First-principles data

Within PET-OMAD-S (machine-learned potential), Li$_2$BiSbO$_4$ (Pmma) is found to have an average volume per atom of 13.1 Å³/atom.

ordered Hg$_{0.25}$Zn$_{0.75}$S$_{0.875}$Se$_{0.125}$ (P3m1) (+1% biaxial strain parallel to (11$\bar{2}$0)) was studied in mBJ, where its calculated direct band gap equals 1.892 eV.

Within DFT (LDA), YPbPSe (P4/mmm) is found to have a density of states within about 0.2 eV of the Fermi energy of 0.044 states/eV per atom.

ScSn$_3$Si$_4$ (Pm$\bar{3}$m) (at the lattice parameters of ScSn$_3$As$_4$) was studied in DFT (r2SCAN) (remark: doubtful), where its density of states within about 0.2 eV of the Fermi energy equals 0.598 states/eV per atom.

Within DFT (PBE), ScMg$_2$ (I4$_1$/amd) is found to have a density of states within about 0.4 eV of the Fermi energy of 0.869 states/eV per atom.

In the lab, CsPbBr3 (Pnma) shows a volume of 39.66 Å³/atom (293 K, diffraction). Within PET-OMAD-S (machine-learned potential), CsPbBr$_3$ (Amm2) is found to have an average volume per atom of 39.1 Å³/atom.

Within DFT (PBEsol), Zn$_2$VGe$_2$ (Imm2) is found to have a ρ$_{calc}$ of 6.516 g/cm3, a ⟨d$_{NN}$⟩ of 2.445 Å, a lattice parameter along the a axis of 4.086 Å, a unit-cell parameter b of 5.681 Å, a unit-cell edge length c of 7.179 Å and an average distance from the V site to its 12 nearest neighbors of 2.788 Å.

Within LAK, ordered AlTe$_{0.25}$Se$_{0.25}$S$_{0.5}$ (P3m1) (at 1.5 GPa) is found to have an orientationally averaged effective hole mass (harmonic average) of 0.306 m₀.

Measurements on unstrained Cu2O (cuprite, Pn-3m) find a highest zone-centre phonon of 605 cm⁻¹ (single crystal, infrared reflectance with Kramers-Kronig transformation). Within PBE+D3, cuprite Cu$_2$O (+4.5% biaxial strain parallel to (001)) (remark: without LO-TO splitting) is found to have a top zone-centre optical mode of 627 cm^-1.

hcp Cu was studied in PET-MAD-S 1.6 (machine-learned potential) (remark: without LO-TO splitting), where its top zone-centre optical mode equals 256 cm^-1.

Within DFT (r2SCAN), a two-dimensional (2D) nanosheet of Bi$_2$SeTe$_2$ (uniaxial ΔL/L$_0$ = -1% along the in-plane direction orthogonal to a shortest lattice vector) (remark: doubtful: the k-points may have missed a band edge, or a crossing of bands) is found to have an E$_{vac}$ − E$_{VBM}$ of 6.15 eV.

A two-dimensional (2D) nanosheet of W$_2$MoTe$_2$SSe$_3$ (biaxially strained in plane by +0.75%) was studied in DFT (PBE) (remark: doubtful), where its EA equals 3.68 eV.